DFT-r2SCAN gives 4H-germanium in P63/mmc, #194 ([11-20] axis strained uniaxially by -1.6%) (remark: without LO-TO splitting) a highest phonon wavenumber at q = 0 (without LO–TO splitting) of 302 cm⁻¹. Experimentally, unstrained Ge (diamond cubic, Fd-3m) has a highest zone-centre phonon of 300.5 cm⁻¹ (300 K, micro-Raman spectroscopy).
DFT-PBEsol gives In4Al2AsBi5 in P3m1, #156 (remark: without LO-TO splitting) a highest phonon wavenumber at q = 0 (without LO–TO splitting) of 274 cm⁻¹.
DFT-PBEsol predicts that Ag9Cu in P4/mmm, #123 (remark: without LO-TO splitting) has a highest phonon wavenumber at q = 0 (without LO–TO splitting) of 198 cm⁻¹.
PET-OMat-S (machine-learned potential) predicts that Hf2WN3 in Immm, #71 (lattice parameters set to Hf2CrN3 values) (remark: without LO-TO splitting) has a highest phonon wavenumber at q = 0 (without LO–TO splitting) of 556 cm⁻¹.